Computed values

ordered AgGaS1.5Se0.5 (space group C2) by HSE06 hybrid DFT (remark: doubtful: two programs disagree under PBEsol; without LO-TO splitting) => highest phonon wavenumber at q = 0 (without LO–TO splitting) 356 cm⁻¹
MgLu3O (space group Pmmm) by DFT (PBEsol) (remark: without LO-TO splitting) => highest phonon wavenumber at q = 0 (without LO–TO splitting) 371 cm⁻¹
LaAgTe (space group P4/nmm), +1.5% uniaxial strain along [100], other dimensions held by r2SCAN meta-GGA (remark: without LO-TO splitting) => highest phonon wavenumber at q = 0 (without LO–TO splitting) 134 cm⁻¹
KNaCdO2 (space group C2/m) by MACE-MPA-0 (machine-learned potential) (remark: without LO-TO splitting) => highest phonon wavenumber at q = 0 (without LO–TO splitting) 440 cm⁻¹
SrAuCuGe2 (space group I-4m2) by r2SCAN meta-GGA (remark: without LO-TO splitting) => highest phonon wavenumber at q = 0 (without LO–TO splitting) 207 cm⁻¹
PtPd2NiGe2 (space group P-4m2) by DFT (PBEsol) (remark: without LO-TO splitting) => highest phonon wavenumber at q = 0 (without LO–TO splitting) 275 cm⁻¹
IBr (space group P21/c) by HSE06+D3(BJ) (remark: doubtful: it relaxed to a cell whose proportions differ from the given one's by over 8%; without LO-TO splitting) => highest phonon wavenumber at q = 0 (without LO–TO splitting) 244 cm⁻¹
In2SnS5 (space group P1) by DFT (PBEsol) (remark: without LO-TO splitting) => highest phonon wavenumber at q = 0 (without LO–TO splitting) 370 cm⁻¹
LiO (space group P42/mnm), -0.8% uniaxial strain along [100] by AM05 (remark: without LO-TO splitting) => highest phonon wavenumber at q = 0 (without LO–TO splitting) 864 cm⁻¹ [measured: unstrained LiO (P63/mmc): highest zone-centre phonon = 788 cm⁻¹ (powder, Raman)]
ScZrZn4Ga2 (space group P-6m2) by MACE-MPA-0 (machine-learned potential) (remark: without LO-TO splitting) => highest phonon wavenumber at q = 0 (without LO–TO splitting) 219 cm⁻¹
ZrNbAlC (space group P-3m1) by SevenNet-0 (machine-learned potential) (remark: without LO-TO splitting) => highest phonon wavenumber at q = 0 (without LO–TO splitting) 539 cm⁻¹
Nb3Rh (space group Pm-3n), -1% uniaxial strain along [110] by r2SCAN meta-GGA (remark: without LO-TO splitting) => highest phonon wavenumber at q = 0 (without LO–TO splitting) 301 cm⁻¹